Computed values

3R-AlAgO<sub>2</sub>
functional: r2SCAN+D3(BJ)
calculated smallest direct gap: 3.334 eV

AlInSc<sub>2</sub>N<sub>4</sub> (space group Pmmm)
functional: DFT (PBEsol)
average volume per atom: 10.9 A^3/atom

SnGe<sub>3</sub>Se<sub>4</sub> (space group Pm)
functional: DFT-LDA
calculated E<sub>gap</sub>: 0.52 eV

Pb3S2Se (space group P-3m1), +1.6% biaxial strain in the (0001) plane, other dimensions held
functional: HSE06 hybrid DFT
calculated E<sub>gap</sub>: 0.51 eV

Bi2O2Se (space group I4/mmm), -0.8% uniaxial strain along [001]
functional: PBEsol+D3(BJ)
average volume per atom: 17.9 A^3/atom
experiment: unstrained Bi2O2Se (I4/mmm): volume = 18.49 Å³/atom (diffraction)

VTlAgO<sub>4</sub> (space group Pnma)
functional: PBE+U
magnetization M: 0.00 μB/atom

Al<sub>2</sub>Ru<sub>4</sub>NbTi (space group R-3m), (0001)-plane biaxial strain: +1%
functional: PET-OMat-S (machine-learned potential)
elastic strain energy: 3.160 meV/atom
mean in-plane stress (negative in compression): 3.466 GPa

ZnCdMgTe<sub>3</sub> (space group P3m1)
functional: SevenNet-0+D3(BJ) (machine-learned potential)
formation energy: -0.52 eV per atom

LaOCl (space group P4/nmm)
functional: WC
calculated smallest direct gap: 3.858 eV

Cd3SSe2 (space group P3m1)
functional: Stillinger-Weber (force field)
average volume per atom: 26.7 A^3/atom

AuCuIn2O4 (space group C2/m), -2.4% uniaxial strain along [100]
functional: vdW-DF
electron band mass: 0.54 m_0

AlCuIrRu (space group P4mm)
functional: rSCAN
electronic DOS in a window of about ±0.2 eV centered on the Fermi energy: 0.800 states/eV per atom
mean Fermi velocity ⟨v<sub>F</sub>⟩: 2.863 10⁵ m/s

Zn2SSe (space group P63mc)
functional: DFT (PBEsol)
lowest q = 0 optical phonon frequency ν<sub>opt</sub> (minus sign if imaginary): 44.07 cm-1

Cu<sub>2</sub>NiCo (space group Pmm2)
functional: DFT (PBE)
lattice parameter a: 2.515 angstrom
b-axis lattice constant: 3.553 angstrom
unit-cell parameter c: 10.17 angstrom
theoretical density: 8.941 g/cm3
average nearest-neighbor distance: 2.484 angstrom
min. Cu–1NN distance: 2.503 angstrom

HgK<sub>4</sub>CS (space group R3m), (0001)-plane biaxial strain: -2%
functional: DFT (PBE)
elastic strain energy: 3.843 meV/atom
mean in-plane stress (negative in compression): -1.053 GPa

PbSiCSn (space group P3m1), constrained to the GeSiCSn lattice
functional: DFT (PBE)
average nearest-neighbor distance: 2.094 angstrom
avg. NN distance at the Pb site (4 neighbors): 2.545 angstrom

InAl6Sb7 (space group R3m)
functional: RPBE
electron band mass: 0.06 m_0

CuBiS2 (space group P3m1), at 6 GPa
functional: rSCAN
electronic DOS in a window of about ±0.2 eV centered on the Fermi energy: 0.555 states/eV per atom
mean Fermi velocity ⟨v<sub>F</sub>⟩: 4.380 10⁵ m/s

NiPdPtFe (space group R3m), +2% (10-10) biaxial strain, out-of-plane dimension fixed
functional: DFT (PBEsol)
average nearest-neighbor distance: 2.560 angstrom
min. Pt–1NN distance: 2.663 angstrom
longest Pt bond length in the first coordination shell: 2.896 angstrom

LiNaSb<sub>2</sub>F<sub>12</sub> (space group R-3m), (10-10)-plane biaxial strain: -0.8%
functional: RPBE
electron band mass: 1.15 m_0

Ti<sub>2</sub>ZrN<sub>3</sub> (space group I4/mmm), -4.5% uniaxial strain parallel to [100]
functional: DFT (PBE)
electronic DOS in a window of about ±0.2 eV centered on the Fermi energy: 0.382 states/eV per atom
elastic strain energy: 29.67 meV/atom
uniaxial stress (tension positive): -19.79 GPa

WO2, sheet
functional: PBE0@PBE
electron affinity (EA): 4.33 eV

RbCsFCl (space group P4mm), +0.5% uniaxial strain parallel to [110]
functional: vdW-DF-cx
average volume per atom: 33.7 A^3/atom

Ge<sub>3</sub>Si<sub>5</sub> (space group Pm)
functional: DFT (PBEsol)
remark: doubtful
electron band mass: 0.27 m_0